Computed values

Ga$_{4}$PAs$_{3}$ [No. 121], -4.5% (001) biaxial strain, out-of-plane dimension fixed / TASK / calculated lowest direct band-gap energy E$_{dir}$: 2.340 eV; vs measured: Ga4PAs3 (alloy, F-43m): band gap 1.72 eV (film, photoluminescence)
Ru$_{3}$NiSi$_{8}$ [No. 65] / r2SCAN meta-GGA / DOS near E$_{F}$ (about ±0.4 eV): 0.437 states/eV per atom
Ta$_{2}$Cl [No. 12] / PET-MAD-S 1.6 (machine-learned potential) / polycrystalline shear modulus in the Voigt-Reuss-Hill approximation: 51.19 GPa / Young's modulus E in the Hill approximation: 135.5 GPa / Hill-averaged Poisson ratio: 0.323 / longitudinal wave speed c$_{L}$ in a polycrystal: 3.918 km s⁻¹ / v$_{t}$ (polycrystal): 2.002 km s⁻¹ / Debye temperature Θ$_{D}$ from the average sound velocity: 258.6 K
Tl [P63/mmc] / DFT (PBEsol) / volume per atom: 28.7 Å^3/atom; vs measured: volume 28.57 Å³/atom (297 K, diffraction)